{"compound": "PbSiGe2", "space_group": "Pmm2", "system": "on the lattice of SnSiGe2", "method": "r2SCAN+SOC", "remark": "doubtful", "electronic density of states near the Fermi level (within about 0.2 eV) [states/eV per atom]": 0.055}
{"compound": "cubic SrRuO3", "space_group": "Pm-3m", "system": "at 2.5 GPa", "method": "DFT-PBE", "electronic density of states near the Fermi level (within about 0.2 eV) [states/eV per atom]": 0.524, "DOS spin polarization near E_F [%]": 3.23, "highest spin moment of any atom [μ_B]": 0.855, "experiment": "SrRuO3 (Pnma) at ambient pressure: ordered moment = 1.4 μB (for Ru, neutron powder diffraction)"}
{"compound": "Hf2Rh", "space_group": "I4/mcm", "system": "+1% biaxial strain in the (100) plane", "method": "DFT-PBEsol", "electronic density of states near the Fermi level (within about 0.2 eV) [states/eV per atom]": 1.260, "ΔE vs. the undeformed cell [meV per atom]": 0.063, "direction-averaged in-plane stress σ_ip (positive for tension) [GPa]": 0.462}
{"compound": "Lu2AuAlSe5", "space_group": "P3m1", "system": "at 2 GPa", "method": "rev-vdW-DF2", "electronic density of states near the Fermi level (within about 0.2 eV) [states/eV per atom]": 0.158}
{"compound": "SrCaFeBiO6", "space_group": "F-43m", "system": "on the lattice of BaCaFeBiO6", "method": "DFT-PBEsol", "remark": "doubtful", "electronic density of states near the Fermi level (within about 0.2 eV) [states/eV per atom]": 0.233, "DOS spin polarization near E_F [%]": -80.39}
{"compound": "PdCuSnBi", "space_group": "Pmm2", "method": "DFT-PBEsol", "electronic density of states near the Fermi level (within about 0.2 eV) [states/eV per atom]": 0.473}
{"compound": "KTi2CP", "space_group": "P4mm", "method": "DFT-PBEsol", "remark": "doubtful", "electronic density of states near the Fermi level (within about 0.2 eV) [states/eV per atom]": 0.316}
{"compound": "TiMoSi2", "space_group": "P21/m", "system": "-3.6% uniaxial strain along [001], other dimensions held", "method": "DFT-PBEsol", "electronic density of states near the Fermi level (within about 0.2 eV) [states/eV per atom]": 0.452, "ΔE vs. the undeformed cell [meV per atom]": 17.17, "uniaxial stress σ (positive in tension) [GPa]": -10.97}
{"compound": "CsCl-type AuY", "method": "PW91", "electronic density of states near the Fermi level (within about 0.2 eV) [states/eV per atom]": 0.608, "Fermi-surface average of v_F [10⁵ m/s]": 6.089}
{"compound": "Cu3Ag3Sn2", "space_group": "P4mm", "method": "DFT-PBE", "electronic density of states near the Fermi level (within about 0.2 eV) [states/eV per atom]": 0.298}
{"compound": "CoRu", "space_group": "R-3m", "method": "DFT-PBE", "remark": "not the ground state", "electronic density of states near the Fermi level (within about 0.2 eV) [states/eV per atom]": 1.379, "Fermi-surface average of v_F [10⁵ m/s]": 4.079}
{"compound": "W3Ge2Si4", "space_group": "Cm", "system": "at 4 GPa", "method": "DFT (r2SCAN)", "electronic density of states near the Fermi level (within about 0.2 eV) [states/eV per atom]": 0.084}
{"compound": "PtPbCSn", "space_group": "P3m1", "method": "rev-vdW-DF2", "electronic density of states near the Fermi level (within about 0.2 eV) [states/eV per atom]": 0.495}
{"compound": "SrZrC2I2", "space_group": "Cm", "method": "DFT-PBEsol", "electronic density of states near the Fermi level (within about 0.2 eV) [states/eV per atom]": 0.346}
{"compound": "PdSi", "space_group": "F-43m", "system": "at 12 GPa", "method": "RPBE", "electronic density of states near the Fermi level (within about 0.2 eV) [states/eV per atom]": 0.416, "Fermi-surface average of v_F [10⁵ m/s]": 10.14}
{"compound": "CsTi2P2", "space_group": "I4/mmm", "system": "on the lattice of CsMn2P2", "method": "SCAN", "electronic density of states near the Fermi level (within about 0.2 eV) [states/eV per atom]": 0.723}
{"compound": "Nb2ZrPdSi4", "space_group": "Pm", "system": "on the lattice of Nb2TiPdSi4", "method": "rev-vdW-DF2", "electronic density of states near the Fermi level (within about 0.2 eV) [states/eV per atom]": 0.381}
{"compound": "HfZrN2", "space_group": "P4/mmm", "system": "+2% uniaxial strain along [100]", "method": "PBEsol+SOC", "electronic density of states near the Fermi level (within about 0.2 eV) [states/eV per atom]": 0.310, "Fermi-surface average of v_F [10⁵ m/s]": 9.904}
{"compound": "W3Re", "space_group": "Pm-3n", "method": "DFT (r2SCAN)", "electronic density of states near the Fermi level (within about 0.2 eV) [states/eV per atom]": 0.831}
{"compound": "MnFeCo3Ni3", "space_group": "P-4m2", "method": "DFT-PBEsol", "electronic density of states near the Fermi level (within about 0.2 eV) [states/eV per atom]": 1.116, "highest spin moment of any atom [μ_B]": 2.770}
{"compound": "Ni2PBr", "space_group": "P-6m2", "method": "DFT-PBEsol", "electronic density of states near the Fermi level (within about 0.2 eV) [states/eV per atom]": 0.893, "Fermi-surface average of v_F [10⁵ m/s]": 2.721}
{"compound": "BaCo2CN", "space_group": "Fmmm", "system": "+3% biaxial strain in the (001) plane", "method": "DFT-PBEsol", "electronic density of states near the Fermi level (within about 0.2 eV) [states/eV per atom]": 0.572, "ΔE vs. the undeformed cell [meV per atom]": 38.06, "direction-averaged in-plane stress σ_ip (positive for tension) [GPa]": 11.63}
{"compound": "Ti2WMoSi4", "space_group": "Pm", "system": "+3% biaxial strain in the (001) plane", "method": "SCAN", "electronic density of states near the Fermi level (within about 0.2 eV) [states/eV per atom]": 0.373}
{"compound": "Ti2InC MAX phase", "method": "DFT-PBEsol", "electronic density of states near the Fermi level (within about 0.2 eV) [states/eV per atom]": 0.314}
{"compound": "CoCu5", "space_group": "P4/mmm", "method": "RPBE", "electronic density of states near the Fermi level (within about 0.2 eV) [states/eV per atom]": 0.555, "DOS spin polarization near E_F [%]": -48.06, "highest spin moment of any atom [μ_B]": 1.738}
{"compound": "GeSi2C2Sn", "space_group": "Imm2", "method": "DFT-PBEsol", "electronic density of states near the Fermi level (within about 0.2 eV) [states/eV per atom]": 0.255}
{"compound": "MoPtSe4", "space_group": "C2/m", "method": "r2SCAN+rVV10", "electronic density of states near the Fermi level (within about 0.2 eV) [states/eV per atom]": 0.511}
{"compound": "B2 NbRu", "space_group": "Pm-3m", "method": "DFT (LDA)", "electronic density of states near the Fermi level (within about 0.2 eV) [states/eV per atom]": 1.486, "Fermi-surface average of v_F [10⁵ m/s]": 3.291}
{"compound": "TiSn2S3Se3", "space_group": "P3m1", "system": "-0.8% biaxial strain in the (0001) plane", "method": "DFT (LDA)", "electronic density of states near the Fermi level (within about 0.2 eV) [states/eV per atom]": 0.102}
{"compound": "WN", "space_group": "P63/mmc", "system": "+3% biaxial strain in the (0001) plane", "method": "DFT (r2SCAN)", "electronic density of states near the Fermi level (within about 0.2 eV) [states/eV per atom]": 0.321, "ΔE vs. the undeformed cell [meV per atom]": 42.08, "direction-averaged in-plane stress σ_ip (positive for tension) [GPa]": 21.08}
{"compound": "AuNi2Sn", "space_group": "P-6m2", "system": "on the lattice of AuCu2Sn", "method": "PW91", "electronic density of states near the Fermi level (within about 0.2 eV) [states/eV per atom]": 0.731, "Fermi-surface average of v_F [10⁵ m/s]": 3.474}
{"compound": "SrLaCuO4", "space_group": "I4mm", "method": "PW91+U", "electronic density of states near the Fermi level (within about 0.2 eV) [states/eV per atom]": 0.248}